compound & symmetry & case & functional & remark & result & observed \\
\hline
cristobalite-type boron orthophosphate & - & neutral B vacancy, simulation box of 30 atoms & DFT (PBE) & - & mean outward displacement of first-shell atoms from the defect site 0.130 Å; largest host-atom relaxation distance 0.199 Å & - \\
(010)-oriented ZnSnAsP surface & Cc, monoclinic & film 12.2 angstroms in thickness & r2SCAN+rVV10 & - & electron affinity 4.49 eV & - \\
LaYTa$_2$O$_8$ & P2, monoclinic & - & MACE-MPA-0 (machine-learned potential) & - & formation energy from the elements -3.42 eV per atom & - \\
ordered In$_{0.5}$Ga$_{0.5}$N & P$\bar{4}$m2, tetragonal & neutral In-on-Ga antisite defect, simulation box of 32 atoms & DFT (PBE) & - & calculated electronic gap between occupied and empty levels 0.179 eV & - \\
In$_5$N$_2$As$_3$ & Cm, monoclinic & Hg replacing In (site 2 of 5), 1 in every 15 substituted & DFT (PBEsol) & - & D(E) averaged from about 0.4 eV below to about 0.4 eV above E$_F$ 0.161 states/eV per atom & - \\
Zr$_2$CN & R$\bar{3}$m, rhombohedral & - & DFT (PBE) & - & a 3.292 Å; c-axis length 16.14 Å & - \\
sanmartinite (zinc tungsten oxide) & - & - & MACE-MPA-0 (machine-learned potential) & - & atomic volume 11.6 Å3/atom & volume 11.03 Å³/atom (diffraction) \\
(100)-oriented ordered Ta$_{0.5}$Nb$_{0.5}$Te$_4$ surface & P422, tetragonal & film 6.6 angstroms in thickness & PET-MAD-S 1.6 (machine-learned potential) & - & E$_{surf}$ 0.08 J/m^2 & - \\
ordered Sn$_{0.5}$Ge$_{0.5}$SSe & Pm, monoclinic & nanosheet, 1-layer-thick film & r2SCAN+D3(BJ) & - & formation energy from the elements -0.28 eV per atom & - \\
ordered YSc$_{0.5}$Al$_{1.5}$N$_3$ & C2/m, monoclinic & - & r2SCAN+rVV10 & - & formation energy from the elements -1.60 eV per atom & - \\
(010)-oriented CoPtGeSi surface & Pmc2$_1$, orthorhombic & film 6.0 angstroms in thickness & DFT (PBEsol) & - & electron work function 4.68 eV & - \\
(100)-oriented rutile chromium(IV) oxide surface & P4$_2$/mnm, tetragonal & film 6.6 angstroms in thickness & DFT-LDA & doubtful: it includes the strain energy of another functional's geometry & E$_{surf}$ 1.53 J/m^2 & - \\